{"formula": "SrPbTi2O6", "sg": "Amm2", "case": "-3% biaxial strain in the (001) plane", "xc": "SevenNet-l3i5+D3(BJ) (machine-learned potential)", "strain-induced change in total energy [meV atom⁻¹]": 11.46, "direction-averaged in-plane stress σip (positive for tension) [GPa]": -2.312}
{"formula": "lead titanate", "sg": "Pm-3m", "case": "using the PbZrO₃ cell parameters", "xc": "GW (G0W0 from PBE)", "theoretical minimum direct energy gap [eV]": 2.718}
{"formula": "TaNbMo3", "sg": "Cm", "case": "+2% uniaxial strain along [010], other dimensions held", "xc": "rev-vdW-DF2", "theoretical E_gap [eV]": 0.00}
{"formula": "rubidium bromide", "sg": "Fm-3m", "case": "using the KBr cell parameters", "xc": "WC", "theoretical E_gap [eV]": 4.54, "experiment": "unstrained RbBr (rocksalt, Fm-3m): band gap 7.4 eV"}
{"formula": "Ti₃Rh₅", "sg": "Pbam", "xc": "r2SCAN", "cell parameter a [Å]": 5.374, "unit-cell parameter b [Å]": 10.42, "unit-cell edge length c [Å]": 4.111, "crystallographic density Dx [g/cm³]": 9.489, "mean NN distance [Å]": 2.559, "minimum first-shell distance around Rh [Å]": 2.518, "experiment": "a = 5.36, b = 10.42, c = 4.08 Å (diffraction, on the paper's own axes)"}
{"formula": "W2SSe3", "sg": "P-3m1", "case": "P-3m1 order with 5% unlike pairs", "xc": "SevenNet-l3i5+D3(BJ) (machine-learned potential)", "volume per atom [Å3/atom]": 19.4}
{"formula": "CaPb₂Zr₃O₉", "sg": "Amm2", "xc": "HSE06@PBE", "theoretical minimum direct energy gap [eV]": 4.460}
{"formula": "Co₅Ag₂Cu", "sg": "P3m1", "case": "-2.25% equibiaxial strain in (0001), other strain components zero", "xc": "PBEsol", "mean NN distance [Å]": 2.447, "minimum first-shell distance around Co [Å]": 2.377, "longest Co–X distance (X = first-shell neighbor) [Å]": 2.719}